DFT results

1. AlGa5N5P (space group No. 1): DFT-PBEsol computed band gap 1.3 eV
2. antifluorite Li2S: DFT (r2SCAN) computed band gap 3.9 eV
3. SrAuAs (space group I41md), (110) surface, 4.6 Å film: HLE17 computed band gap 0.4 eV
4. Y2PtTe, (11-20) slab, around 10 Å in thickness, indices relative to the ordered structure's axes, outermost Pt exchanged for Ir: DFT (LDA) computed band gap 0.0 eV
5. BiSe2Cl4 (space group No. 2): M06-HF computed band gap 5.8 eV
6. ScO2 (space group No. 12): GW (G0W0 from PBE) computed band gap 5.5 eV
7. K3VO4 (space group No. 121), (100) slab, 5.6 Å thick layer: HISS computed band gap 4.5 eV
8. Mg2PdAu8 (space group No. 12), (110) slab, 11.6 Å thick layer: HISS computed band gap 0.0 eV
9. Sc5BiTe4 (space group Immm): hybrid DFT (HSE06) computed band gap 0.0 eV
10. Rh3Pt7 (space group No. 12), (100) slab, 20.6 Å thick layer: HISS computed band gap 0.0 eV
11. La3Pd2CuIn3 (space group No. 189), (10-10) slab, 6.6 Å thick layer: SG4 computed band gap 0.0 eV
12. Ni2Si, (100) film, about 8 Å thick: DFT (r2SCAN) computed band gap 0.0 eV
13. YMoN3 (space group No. 40), (100) slab, 7.4 Å thick layer: hybrid DFT (HSE06) computed band gap 2.8 eV
14. Sc5Sb4S (space group No. 139), (110) slab, 11.4 Å thick layer: r²SCAN+D3(BJ)-ATM+SOC computed band gap 0.0 eV
15. Fe3Al (space group P63/mmc), (0001) surface, 10.3 Å film: BLYP computed band gap 0.0 eV; vs measured: bulk Fe3Al (Fm-3m): band gap = 0 eV (metallic, no gap)
16. CuAsSe2 (space group No. 62): HSE06+D3(BJ) computed band gap 1.0 eV
17. Sc3GeTe2 (space group No. 70), (010) slab, 8.5 Å thick layer: HISS computed band gap 0.0 eV
18. Co3Ni2 (space group No. 166), (0001) slab, 10.0 Å thick layer: DFT-PBEsol computed band gap 0.0 eV
19. Ti2MoGe2 (space group No. 127), (101) slab, 12.3 Å thick layer: HSE12 computed band gap 0.0 eV
20. ScPt2In, (110) slab, approximately 9 Å thick: DFT (r2SCAN) computed band gap 0.0 eV
21. GaB5N6 (space group No. 189): LAK computed band gap 4.1 eV
22. ordered Ge0.5Si0.5O2 (space group No. 14), (001) slab, 4.7 Å thick layer: HSE06@PBE computed band gap 6.3 eV
23. Ta2Ru (space group P4/mmm): DFT-PBEsol computed band gap 0.0 eV
24. MgCdZn4O6 (space group No. 65): DFT (r2SCAN) computed band gap 0.7 eV
25. Li2NbO3 (space group No. 12), (010) slab, 4.4 Å thick layer: HSE12+SOC computed band gap 4.0 eV
26. NbW2S5Te (space group Cm), sheet, 1 layer: HSE06+D3(BJ) computed band gap 0.0 eV
27. pyrite-type PtO2: hybrid DFT (HSE06) computed band gap 1.2 eV; vs measured: PtO2 (P-3m1): band gap = 1.8 eV (nanostructure, quoted from Jin et al.)
28. Ti2Nb3N5 (space group No. 12), (001) slab, 9.7 Å thick layer: DFT-PBEsol computed band gap 0.0 eV
29. SrZn2GeSi (space group I4mm), (100) surface, 6.5 Å film: hybrid DFT (HSE06) computed band gap 0.0 eV
30. MgMn4ZnSe6 (space group No. 38): hybrid DFT (HSE06) computed band gap 1.2 eV
31. CaMg4Pd2 (space group No. 136), (001) slab, 8.8 Å thick layer: DFT (r2SCAN) computed band gap 0.0 eV
32. La3Pt2NiIn3 (space group No. 189), (10-10) slab, 19.7 Å thick layer: hybrid DFT (HSE06) computed band gap 0.0 eV